Computed values

Ti2CrPt9 [P4/mmm, no. 123], (110)-plane biaxial strain: -1% / r2SCAN / magnetization M: 0.28 μB per atom
anosovite-type Ta3N5, +3% [100] uniaxial strain / PBEsol (remark: doubtful) / orientationally averaged effective hole mass (harmonic average): 0.563 mₑ
LaCuPb [P6_3mc, no. 186], (10-10)-plane biaxial strain: -1.5% / r2SCAN+SOC / density of states N(E) averaged over approximately EF ± 0.2 eV: 0.180 states/eV per atom
Pb4Cd2Se5Te [P-3m1] / r2SCAN+SOC / formation energy per atom: -0.56 eV atom⁻¹
Sb2Se2Te [R-3m, no. 166], +2% [0001] uniaxial strain / r2SCAN+D4 / V/N: 29.4 Å³ per atom [measured: unstrained Sb2Se2Te (R3m): volume 28.79 Å³/atom (diffraction)]
CdGeZn2O4 [P2/m, no. 10], using the CdSnZn2O4 cell parameters / r2SCAN / mean nearest-neighbor separation: 2.224 Å / mean distance between the germanium site and the 6 closest atoms: 2.394 Å
PbGe7SeTe7 [Cm, no. 8], -4.5% strain along [100], no Poisson relaxation / PBEsol / theoretical minimum vertical band gap: 0.208 eV
ordered SnSi2.5Ge1.5C2 [R3m, no. 160], P = 1.5 GPa / TM / density of states N(E) averaged over approximately EF ± 0.4 eV: 0.195 states/eV per atom
Ti4AlN3 MAX phase, (0001)-plane biaxial strain: +1.2% / MACE-MPA-0 (machine-learned potential) / strain energy Es: 3.901 meV per atom / avg. in-plane stress (+ = tension): 4.516 GPa
Hf3Ni3Ge2Si [P-62m, no. 189], (10-10)-plane biaxial strain: +2.4% / PBEsol / V/N: 15.0 Å³ per atom
TiCo [Pm-3m, no. 221], -1.2% [111] uniaxial strain / BEEF-vdW / V/N: 13.3 Å³ per atom
Ba2N [R-3m, no. 166] / rev-vdW-DF2 (remark: without LO-TO splitting) / top zone-centre optical mode: 324 1/cm
Sr2BiSbO6 [R-3, no. 148] / PBEsol / electron effective mass: 0.48 mₑ
NbO [Pm-3m, no. 221], under +4.5% shear between [001] and [110] / r2SCAN / density of states N(E) averaged over approximately EF ± 0.2 eV: 0.350 states/eV per atom / strain energy Es: 9.419 meV per atom / shearing stress: 5.380 GPa
C20H14F4O4 [P-1, no. 2], P = 2 GPa / LDA / theoretical minimum vertical band gap: 2.270 eV
Co4CuSe8 [F-43m, no. 216], +1.2% [001] uniaxial strain / PBEsol / density of states N(E) averaged over approximately EF ± 0.4 eV: 0.546 states/eV per atom / strain energy Es: 0.449 meV per atom / σ_uniaxial (tensile > 0): 0.713 GPa
CaIrAlO6 [P-31c, no. 163], using the BaIrAlO6 cell parameters / PBEsol0 (remark: doubtful) / theoretical band gap Eg: 0.71 eV
NbTiIr6 [P-6m2, no. 187] / r2SCAN / theoretical density: 18.35 g cm⁻³ / mean nearest-neighbor separation: 2.725 Å / a-axis lattice constant: 5.517 Å / c lattice constant: 4.444 Å / mean distance between the titanium site and the 12 closest atoms: 2.751 Å
CF5NS2 [P-1, no. 2], (100)-plane biaxial strain: +1% / r2SCAN+D3(BJ) (remark: doubtful) / orientationally averaged effective hole mass (harmonic average): 5.452 mₑ
MnRh5Ag2 [I4/mmm, no. 139] / PBEsol (remark: not the ground state; without LO-TO splitting) / top zone-centre optical mode: 257 1/cm
Ta2Pt3 [Immm, no. 71] / PET-MAD-S 1.6 (machine-learned potential) / bulk modulus B: 224 GPa
Na2BaBe2F8 [R-3m, no. 166] / r2SCAN / electron effective mass: 0.56 mₑ
Ni2MnFe [Pmm2, no. 25] / HSE12 / density of states N(E) averaged over approximately EF ± 0.4 eV: 0.296 states/eV per atom / spin polarization around the Fermi energy: -30.33 % / largest atomic spin magnetic moment: 3.849 μ_B
Co3Ni [P6_3/mmc, no. 194], P = 8 GPa / CHGNet 0.3.0 (machine-learned potential) / V/N: 10.2 Å³ per atom
PdGa4 [Ccce, no. 68] / PBEsol / V/N: 17.3 Å³ per atom
Ge3Se2S [Amm2, no. 38] / r2SCAN-L / density of states N(E) averaged over approximately EF ± 0.2 eV: 0.069 states/eV per atom
FeS [P6_3/mmc, no. 194] / HSE06 (remark: doubtful: a missing or small moment may come from starting with too little spin, or none) / theoretical minimum vertical band gap: 1.060 eV [measured: FeS (P-62c): band gap 0.1 eV (p-type)]
As4SeO7 [P-1] / rev-vdW-DF2 (remark: doubtful) / electron effective mass: 1.32 mₑ
Mn5In2Al [I4/mmm, no. 139] / LDA (remark: doubtful: it includes the strain energy of another functional's geometry) / formation energy per atom: 0.23 eV atom⁻¹
TiNb2Ru4Al [R-3m, no. 166], (0001)-plane biaxial strain: -2% / r2SCAN+D3(BJ)-ATM / V/N: 14.4 Å³ per atom
GaSeBr7 [Pc], -1% uniaxial strain along [100] / LDA / theoretical minimum vertical band gap: 2.057 eV
FeZn2Al6 [P-62m, no. 189], (0001)-plane biaxial strain: -1% / r2SCAN / lattice strain Δd/d0 of the (0001) planes: 0.750 %